Calculated properties

Task: estimate the DFT (PBEsol) result for cubic Laves phase Ir₂Th.
Answer: Poisson's ratio (Voigt–Reuss–Hill average) 0.330, polycrystalline longitudinal sound velocity 4.286 km/s, S-wave velocity of the polycrystalline material 2.161 km/s and Debye temperature ΘD from the average sound velocity 273.2 K
Measurements on Ir2Th (Fd-3m) find a Debye temperature of 230 K (calorimetric, T³ term of the low-temperature heat capacity).

Q: What does DFT (PBE) give for L12 GeNi₃?
A: The Poisson's ratio (Voigt–Reuss–Hill average) is 0.304, the polycrystalline longitudinal sound velocity is 5.860 km/s, the S-wave velocity of the polycrystalline material is 3.110 km/s and the Debye temperature ΘD from the average sound velocity is 459.2 K.

Q: What does DFT (PBEsol) give for double perovskite MoO₆Sr₂V (remark: not the ground state; doubtful)?
A: The Poisson's ratio (Voigt–Reuss–Hill average) is 0.281, the polycrystalline longitudinal sound velocity is 7.526 km/s, the S-wave velocity of the polycrystalline material is 4.156 km/s and the Debye temperature ΘD from the average sound velocity is 607.6 K.

Q: What does LAK give for GeZrO3 (Pm-3m) (on the lattice of SnZrO3)?
A: The Poisson's ratio (Voigt–Reuss–Hill average) is 0.300, the polycrystalline longitudinal sound velocity is 6.966 km/s, the S-wave velocity of the polycrystalline material is 3.724 km/s and the Debye temperature ΘD from the average sound velocity is 505.4 K.

Q: What does DFT-LDA give for CSiO4 (F-43m)?
A: The Poisson's ratio (Voigt–Reuss–Hill average) is 0.339, the polycrystalline longitudinal sound velocity is 11.24 km/s, the S-wave velocity of the polycrystalline material is 5.546 km/s and the Debye temperature ΘD from the average sound velocity is 785.7 K.

Q: What does DFT (PBEsol) give for MgO (remark: doubtful)?
A: The Poisson's ratio (Voigt–Reuss–Hill average) is 0.186 and the polycrystalline longitudinal sound velocity is 9.532 km/s.
Experimentally, MgO (Fm-3m) has a Poisson's ratio of 0.182 (rock salt, 298 K, Hill average of single-crystal elastic constants, ultrasonic pulse) and a longitudinal speed of sound of 9.5 km/s (298 K).

Q: What does DFT-LDA give for cubic perovskite BiKO₃?
A: The Poisson's ratio (Voigt–Reuss–Hill average) is 0.193, the polycrystalline longitudinal sound velocity is 5.364 km/s, the S-wave velocity of the polycrystalline material is 3.307 km/s and the Debye temperature ΘD from the average sound velocity is 442.1 K.

Task: estimate the r2SCAN+D4 result for LaBi (Fm-3m).
Answer: Poisson's ratio (Voigt–Reuss–Hill average) 0.256, polycrystalline longitudinal sound velocity 3.411 km/s, S-wave velocity of the polycrystalline material 1.953 km/s and Debye temperature ΘD from the average sound velocity 194.6 K
Experimentally, it has a Debye temperature of 179 K (NaCl type, calorimetric, extrapolated to 0 K).

Q: What does DFT (PBEsol) give for AsGa?
A: The Poisson's ratio (Voigt–Reuss–Hill average) is 0.241, the calculated Vickers hardness (empirical relation) is 6.310 GPa, the polycrystalline longitudinal sound velocity is 4.865 km/s, the S-wave velocity of the polycrystalline material is 2.840 km/s and the Debye temperature ΘD from the average sound velocity is 328.9 K.
Experimentally, it has a Poisson's ratio of 0.24, a microindentation hardness of 721 kgf/mm² (zinc blende, 20 g load, PMT-3 microhardness tester), a longitudinal speed of sound of 5150 m/s, a transverse speed of sound of 3.35 km/s (single crystal, 300 K, piezoelectrically active shear mode) and a Debye temperature of 344 K (cubic).

Task: estimate the DFT (PBE) result for Ga₃Y (Pm3̄m).
Answer: Poisson's ratio (Voigt–Reuss–Hill average) 0.263, polycrystalline longitudinal sound velocity 4.299 km/s, S-wave velocity of the polycrystalline material 2.438 km/s and Debye temperature ΘD from the average sound velocity 299.3 K

Task: estimate the r2SCAN+D3(BJ) result for NaCl-type SSr.
Answer: Poisson's ratio (Voigt–Reuss–Hill average) 0.227, polycrystalline longitudinal sound velocity 5.305 km/s, S-wave velocity of the polycrystalline material 3.152 km/s and Debye temperature ΘD from the average sound velocity 345.5 K

Q: What does r2SCAN meta-GGA give for rock-salt MgS (Fm-3m)?
A: The Poisson's ratio (Voigt–Reuss–Hill average) is 0.222, the polycrystalline longitudinal sound velocity is 7.818 km/s, the S-wave velocity of the polycrystalline material is 4.676 km/s and the Debye temperature ΘD from the average sound velocity is 593.3 K.

Task: estimate the DFT (PBE) result for delta-NV.
Answer: Poisson's ratio (Voigt–Reuss–Hill average) 0.280, polycrystalline longitudinal sound velocity 9.296 km/s, S-wave velocity of the polycrystalline material 5.136 km/s and Debye temperature ΘD from the average sound velocity 828.0 K
As measured, it has a Debye temperature of 420 K (B1, calorimetric, computed per mole of metal atoms only, low-temperature specific heat). As measured, NV (Fm-3m) has a Poisson's ratio of 0.256 (film, VRH average of measured elastic constants).

Task: estimate the DFT (PBE) result for Al₂CdO₄ (Fd3̄m) (on the lattice of ZnAl2O4).
Answer: Poisson's ratio (Voigt–Reuss–Hill average) 0.399, polycrystalline longitudinal sound velocity 7.877 km/s, S-wave velocity of the polycrystalline material 3.229 km/s and Debye temperature ΘD from the average sound velocity 509.0 K

Task: estimate the DFT (PBEsol) result for cubic perovskite BaO₃Ti.
Answer: Poisson's ratio (Voigt–Reuss–Hill average) 0.234, polycrystalline longitudinal sound velocity 7.363 km/s, S-wave velocity of the polycrystalline material 4.341 km/s and Debye temperature ΘD from the average sound velocity 616.5 K
Experiment gives BaO3Ti (P4mm) a Poisson's ratio of 0.3 (ceramic, approximate value), a longitudinal speed of sound of 5.5 km/s (sample density 5.6 g/cm3) and a transverse speed of sound of 3160 m/s, or 3.16 km/s (298 K, poled ceramic, constant D).

Task: estimate the DFT (PBE) result for AlFe₂Nb (Fm3̄m) (on the lattice of VFe2Al).
Answer: Poisson's ratio (Voigt–Reuss–Hill average) 0.282, polycrystalline longitudinal sound velocity 8.146 km/s, S-wave velocity of the polycrystalline material 4.492 km/s and Debye temperature ΘD from the average sound velocity 658.7 K